Simulation summary

Compound & Space group & Method & Volume [Å³/atom] & experimental value \\
\hline
ordered Na$_{0.5}$Li$_{0.5}$NbO$_3$ & R3, No. 146 & DFT-PBE & 11.8 & - \\
ZrTiO4 & I-4m2 & rigid-ion Morse (force field) & 12.9 & - \\
SnO & Pmn21 & PBE+D3(BJ) & 18.5 & SnO (P4/nmm): volume 17.48 Å³/atom (diffraction) \\
Cu1 O3 Sn2 & P4/nmm, No. 129 & DFT (LDA) & 15.8 & - \\
Cd2 Mg1 Se1 Te2 & P3m1, No. 156 & DFT-PBEsol & 31.6 & - \\
Au1 Cu1 In4 & I422, No. 97 & DFT-PBEsol & 20.3 & - \\
C3 Ge1 Si4 & P-43m, No. 215 & DFT-PBE & 12.9 & - \\
ordered Ge$_{0.5}$Si$_{0.5}$O$_2$ & P2$_1$/c, No. 14 & rigid-ion Morse (force field) & 8.9 & - \\
Cd2SeTe & Pmn21 & PBEsol+D3(BJ) & 30.6 & - \\
ordered Sb$_2$S$_{1.5}$Te$_{1.5}$ & Cm, No. 8 & PBE+D3(BJ) & 27.3 & - \\
C3 Nb2 Ta1 & Immm, No. 71 & SevenNet-0 (machine-learned potential) & 11.4 & - \\
ordered Sn$_{0.5}$Ge$_{0.5}$Te & Cm, No. 8 & MACE-MPA-0 (machine-learned potential) & 30.9 & - \\
Fe$_2$SiO$_4$ spinel & - & CHGNet 0.3.0 (machine-learned potential) & 10.5 & volume 9.98 Å³/atom (293 K, diffraction) \\
Al4PSb3 & Amm2 & PET-OMAD-S (machine-learned potential) & 26.7 & - \\
Al1 Ga2 In3 Sb6 & C2, No. 5 & DFT-PBEsol & 31.7 & - \\
Al3 In1 N6 Sc2 & P3m1, No. 156 & MACE-MPA-0 (machine-learned potential) & 12.7 & - \\
In1 Mg1 Na4 Pb2 & P-6m2, No. 187 & PET-OMAD-S (machine-learned potential) & 29.2 & - \\
Mo1 Nb1 & R-3m, No. 166 & DFT-PBEsol & 16.3 & - \\
Al1 Ga2 In3 P6 & C2, No. 5 & SevenNet-l3i5 (machine-learned potential) & 23.6 & - \\
O2 Si1 & Cc, No. 9 & MACE-MPA-0 (machine-learned potential) & 15.8 & volume 14.74 Å³/atom (diffraction) \\
rocksalt HfN & Fm-3m, No. 225 & SevenNet-0 (machine-learned potential) & 11.7 & volume 11.53 Å³/atom (diffraction) \\
t-Na$_3$PS$_4$ & - & PBE+D3 & 21.0 & volume 21.44 Å³/atom (300 K, diffraction) \\
wurtzite InN & - & DFT (LDA) & 15.0 & volume 15.39 Å³/atom (diffraction) \\
Ni5 Pd1 & P2/m, No. 10 & MEAM (force field) & 11.7 & - \\